When the platinum palladium germanide PtPdGe₂ (P2₁/m, #11) ([010] axis strained uniaxially by +1.5%) is calculated with PET-OMat-S (machine-learned potential), the V/N is 16.8 Å³/atom. When NaBiS2 (I41/amd) (+1% biaxial strain in the (001) plane) is calculated with GGA-PBEsol, the V/N is 23.3 Å³/atom. We ran SevenNet-l3i5 (machine-learned potential) on the tin germanide SnGe (P2, #3) and found that its enthalpy of formation is 0.15 eV atom⁻¹. When the sodium yttrium lead oxide NaYPb₂O₆ (P4/mmm, #123) is calculated with GGA-PBEsol, the V/N is 14.5 Å³/atom. When B2 MgLa is calculated with GGA-PBEsol (remark: without LO-TO splitting), the ω_max(Γ) is 204 1/cm. We ran GGA-PBEsol on SnGe3O8 (Cmmm) (-2.4% uniaxial strain along [010]) and found that its hole effective mass m_h* harmonically averaged over directions is 1.298 mₑ, its strain energy is 8.313 meV/atom and its axial stress under uniaxial loading (tensile positive) is -10.92 GPa. We ran HSE06@PBE on HfZrSe4 (I41/a) and found that its calculated band gap is 1.50 eV. We ran PBE+D3 on Al₃PN₂ (Cmc2₁, #36) and found that its calculated band gap is 2.49 eV. When HfO2 (P42/nmc) (-2.4% biaxial strain in the (001) plane) is calculated with GGA-PBEsol, the V/N is 10.4 Å³/atom. As measured, unstrained HfO2 (P21/c) has a volume of 11.53 Å³/atom (diffraction). We ran GGA-PBE on FePt3 (P4/mmm) and found that its total magnetic moment per atom is 0.00 μ_B/atom. In experiments on FePt3 (disordered fcc, Fm-3m), the saturation moment per atom is 1 μB (disordered by cold working, low temperature). We ran PET-OMat-S (machine-learned potential) on AgCuBr2 (P3m1) (+0.5% biaxial strain in the (0001) plane) and found that its strain energy is 0.159 meV/atom and its mean in-plane normal stress in the tension-positive convention is 0.191 GPa. When intermetallic GaAl₂Bi₃ (Imm2, #44) is calculated with SevenNet-l3i5+D3(BJ) (machine-learned potential), the K_0 is 41 GPa. We ran r2SCAN+rVV10 on the tantalum niobium nitride TaNbN₂ (C2, #5) (biaxially strained by -0.5% in the (010) plane) and found that its electronic density of states near the Fermi level (within about 0.4 eV) is 0.113 states/eV per atom. We ran MS2 on the lanthanum manganese silicide LaMn₂Si₂ (I4/mmm, #139) and found that its electronic density of states near the Fermi level (within about 0.2 eV) is 0.558 states/eV per atom, its spin polarisation in the vicinity of the Fermi level is -34.51 % and its maximum atom-resolved spin moment is 2.118 Bohr magnetons. Measurements on it find an ordered moment of 2.74 μB (for Mn, 4.2 K, neutron powder diffraction). We ran r2SCAN+D3(BJ) on the tin magnesium oxide SnMgO₂ (P4mm, #99) and found that its length of lattice vector a is 3.815 angstrom, its cell length c is 4.735 angstrom, its mass density is 4.217 g/cc, its mean nearest-neighbour distance is 2.035 angstrom, its distance from magnesium to the closest atom in its first coordination shell is 1.984 angstrom and its longest Mg–neighbour distance in the first coordination sphere is 1.984 angstrom. We ran GGA-PBE on intermetallic Mn₃PtCu₂Al₆ (P2/m, #10) (at 4.5 GPa) and found that its V/N is 13.1 Å³/atom. When Li2TaNbO6 (R-3) is calculated with mBJ, the m_e* is 0.79 mₑ. We ran SevenNet-l3i5 (machine-learned potential) on the niobium ruthenium oxide NbRu₃O₈ (Cmmm, #65) (biaxially strained by -2% in the (100) plane) and found that its strain energy is 15.68 meV/atom and its mean in-plane normal stress in the tension-positive convention is -11.88 GPa. We ran PBE+U on GdNi2GaSi2 (Cmcm) and found that its total magnetic moment per atom is 1.20 μ_B/atom. When 4H-carborundum (P6₃mc, #186) (at 6 GPa) is calculated with GGA-PBEsol, the V/N is 10.1 Å³/atom. Experiment gives SiC (R3m) at ambient pressure a volume of 10.36 Å³/atom (diffraction). We ran PET-OMat-S (machine-learned potential) on intermetallic Ta₂Fe₃Ga (P6₃/mmc, #194) and found that its C44 is 65.50 GPa, its VRH Poisson's ratio is 0.298, its longitudinal wave velocity of the polycrystalline aggregate is 5.061 km/s, its transverse sound velocity v_t of the polycrystalline aggregate is 2.714 km/s and its Debye temperature from elastic wave velocities is 378.2 K. We ran rSCAN on dhcp Al (P63/mmc) (at 1.5 GPa) and found that its V/N is 15.8 Å³/atom. As measured, Al (Fm-3m) at ambient pressure has a volume of 16.41 Å³/atom (diffraction). When Si₂GeO₆ (C2, #5) (biaxially strained by -3% in the (001) plane) is calculated with GGA-PBEsol, the V/N is 12.4 Å³/atom. We ran Stillinger-Weber (force field) on CdHgZn2Te4 (Cm) and found that its K_0 is 48 GPa. When Mn₂SiTeO₇ (Cm, #8) (biaxially strained by -2.4% in the (001) plane) is calculated with GGA-PBEsol, the calculated band gap is 1.01 eV. When WC-type NbN (P-6m2) is calculated with optB88-vdW (remark: without LO-TO splitting), the ω_max(Γ) is 537 1/cm. We ran GGA-PBE on titanium(IV) oxide(B) (C2/m, #12) ([010] axis strained uniaxially by +3.6%) and found that its hole effective mass m_h* harmonically averaged over directions is 3.365 mₑ, its strain energy is 10.38 meV/atom and its axial stress under uniaxial loading (tensile positive) is 7.689 GPa. Experiment gives unstrained TiO2 (anatase, I41/amd) a hole mass of 0.8 m_e. We ran SevenNet-0 (machine-learned potential) on Cs2FCl (P4/mbm) and found that its K_0 is 12 GPa. We ran GGA-PBEsol on D022 Mn₃Ga and found that its electronic density of states near the Fermi level (within about 0.2 eV) is 0.868 states/eV per atom, its Fermi velocity averaged over the Fermi surface is 2.785 10⁵ m/s, its spin polarisation in the vicinity of the Fermi level is -49.34 % and its maximum atom-resolved spin moment is 2.496 Bohr magnetons. As measured, it has an ordered moment of 2 μB (powder, for Mn, neutron diffraction). When RbTe₂O₆ (Fd3̄m, #227) is calculated with MACE-MPA-0 (machine-learned potential), the lowest optical-branch frequency at the BZ center (negative for an imaginary mode) is 38.76 1/cm. When the potassium zinc selenide K₆ZnSe₄ (P6₃mc, #186) (biaxially strained by +1.5% in the (0001) plane) is calculated with r²SCAN, the m_e* is 0.32 mₑ. We ran LDA on 1T-VTe2 (P-3m1) (remark: doubtful) and found that its V/N is 22.9 Å³/atom. In experiments on VTe2 (C2/m), the volume is 24.47 Å³/atom (diffraction).